crystal, symmetry, case, experimental value, theory, calculated energy band gap [eV]
Ca4PTe2Cl, "I4/mmm, #139", -, -, r2SCAN50, 4.8
AlSiS, "R-3m, #166", -, -, r2SCAN+rVV10, 1.1
Hf-Ti-Nb-In compound HfTiNbIn, "P4mm, #99", -, -, HSE, 0.0
BaAgAsSe3, "P21/m, #11", -, -, r2SCAN0, 1.4
ordered Mg0.2Zn0.8O, "I-4m2, #119", -, "Mg0.2Zn0.8O (wurtzite, P63mc): band gap 3.58 eV (film, 300 K, UV-Vis transmittance and reflectance)", MS-PBEl, 1.2
Cd-Ag compound Cd2Ag3, "Immm, #71", -4.5% strain applied along the [001] axis, -, r²SCAN, 0.0
ordered Mg0.5Zn0.5Se0.5S0.5, "I41md, #109", -, -, HSE, 1.5
copper gallium oxide (CuGaO2), "C2/m, #12", -, "CuGaO2 (Pna21): optical gap 1.47 eV (at an unstated temperature, by diffuse reflectance, on a powder)", evGW0@r2SCAN, 2.4
GaB4As3PSb, "P1, #1", -2.4% strain applied along the [100] axis, -, B1WC, 1.5
calcium iridium cobalt silicide (CaIrCoSi2), "I-4m2, #119", -, -, PBEsol+DMFT, 0.0
TlSe-type TlInTe2, I4/mcm, -, band gap 0.86 eV (indirect), HSE, 0.7
scandium indium nitride (Sc2InN3), "Pmmm, #47", -, -, RS-DDH, 1.6